Simulation summary

We ran PBE0@PBE on SnGe<sub>2</sub>Si<sub>3</sub>N<sub>8</sub> (space group C2, no. 5) and found that its calculated band gap is 4.5 eV.

When MnBC (space group P-6m2) is calculated with LAK, the net magnetic moment is 1.3 μB per atom.

We ran PET-OMat-S (machine-learned potential) on ScTa (space group P-3m1) and found that its formation energy is 0.2 eV per atom.

We ran AM05 on CoAgCu2 (space group Pmm2) and found that its net magnetic moment is 0.4 μB per atom.

Experiment gives SiO2 (P41212) a highest zone-centre phonon of 1196 cm⁻¹ (powder, infrared spectroscopy). We ran DFT-PBE on alpha-cristobalite SiO<sub>2</sub> (remark: without LO-TO splitting) and found that its highest zone-center phonon frequency is 1173 cm⁻¹.

When Y<sub>3</sub>Sc<sub>4</sub>N<sub>7</sub> (space group R-3m, no. 166) (R-3m order with 29% unlike pairs) is calculated with SCAN (remark: doubtful: it includes the strain energy of another functional's geometry), the formation energy is -2.1 eV per atom.

We ran DFT-PBE on CsScPBr (space group R3m, no. 160) and found that its lowest optical phonon at the zone centre (negative if imaginary) is 54.88 cm⁻¹, its mean electronic relative permittivity is 6.153 and its long-wavelength refractive index (mean over directions) is 2.480.

When SrPbGe<sub>2</sub>O<sub>6</sub> (space group P4/mmm, no. 123) is calculated with DFT-PBEsol, the lattice constant a is 5.407 Å, the lattice constant c is 3.828 Å, the density is 7.955 g/cm³ and the mean distance to the nearest neighbour is 2.069 Å.

We ran DFT-PBE on AuHgPb<sub>8</sub> (space group C222, no. 21) and found that its density is 10.95 g/cm³, its mean distance to the nearest neighbour is 3.019 Å, its lattice constant a is 7.143 Å, its lattice constant b is 12.19 Å, its lattice constant c is 7.156 Å and its mean distance from the Pb site to its 4 nearest neighbours is 3.193 Å.

When Ga2S2Te (space group I41md) (+3.6% biaxial strain in the (001) plane) is calculated with SevenNet-l3i5 (machine-learned potential), the energy relative to the unstrained cell is 10.60 meV/atom and the mean in-plane stress, positive in tension is 1.660 GPa.

When PtMo<sub>3</sub>Te<sub>8</sub> (space group Pmm2, no. 25) is calculated with rVV10, the formation energy is -0.1 eV per atom.

When CoRu<sub>2</sub>NiSi<sub>4</sub> (space group Pm, no. 6) is calculated with DFT-PBE, the mean distance from the Ru site to its 10 nearest neighbours is 2.604 Å.

When MgLaScO<sub>4</sub> (space group I4mm, no. 107) is calculated with DFT-r2SCAN, the volume is 12 Å³ per atom.

When SiGe (space group Pmma) (-3% biaxial strain in the (010) plane, other dimensions held) is calculated with Tersoff (force field), the lowest optical phonon at the zone centre (negative if imaginary) is 176.0 cm⁻¹.

We ran DFT-PBEsol on BaSr<sub>2</sub>Ti<sub>3</sub>O<sub>9</sub> (space group P4/mmm, no. 123) (remark: doubtful) and found that its hole mass (harmonic mean over directions) is 1.169 m_e.

When InNaO (space group P4/mmm) (+1% biaxial strain in the (001) plane, other dimensions held) is calculated with DFT-r2SCAN, the density of states within about 0.2 eV of the Fermi level is 0.200 states/eV per atom.

Measurements on ZnTe (F-43m) find a formation enthalpy of -119.2 kJ/mol (experimental value from handbooks). When zinc-blende ZnTe is calculated with PBE+D3(BJ), the formation energy is -0.4 eV per atom.

When an atomically thin sheet of GeSe (+1% biaxial strain in its plane) is calculated with DFT (LDA) (remark: doubtful), the electron affinity is 3.7 eV.

We ran DFT-r2SCAN on Zn2Ge (space group Fm-3m) and found that its volume is 18 Å³ per atom.

We ran SevenNet-0 (machine-learned potential) on Pd<sub>3</sub>Fe (space group Pm-3m, no. 221) (on the lattice of Ni3Fe) and found that its shear modulus (Hill average) is 148.1 GPa, its Young's modulus (Hill average) is 370.1 GPa, its elastic constant C11 is 399.4 GPa, its elastic constant C12 is 169.3 GPa, its elastic constant C44 is 175.4 GPa and its Poisson's ratio (Hill average) is 0.249.

When ordered Hf<sub>0.25</sub>Zr<sub>0.75</sub>O<sub>2</sub> (space group P-4m2, no. 115) (-3% biaxial strain in the (001) plane) is calculated with DFT-PBE, the lattice constant a is 3.506 Å, the lattice constant c is 10.70 Å, the density is 7.326 g/cm³, the mean distance to the nearest neighbour is 2.045 Å, the shortest distance from Hf to its first shell of neighbours is 2.037 Å and the longest distance from Hf to its first shell of neighbours is 2.037 Å.

Experimentally, unstrained AlSb (F-43m) has a volume of 28.86 Å³/atom (diffraction). We ran DFT-r2SCAN on zinc-blende AlSb (-1.2% biaxial strain in the (001) plane) and found that its volume is 29 Å³ per atom.

We ran DFT-PBE on Si<sub>2</sub>P<sub>2</sub>O (space group Cmc2<sub>1</sub>, no. 36) (-1% biaxial strain in the (001) plane) and found that its volume is 19 Å³ per atom.

We ran MACE-MPA-0 (machine-learned potential) on TaCoAl (space group Cmmm, no. 65) (at 1.5 GPa) (remark: doubtful: it relaxed to a cell whose proportions differ from the given one's by over 8%) and found that its volume is 14 Å³ per atom.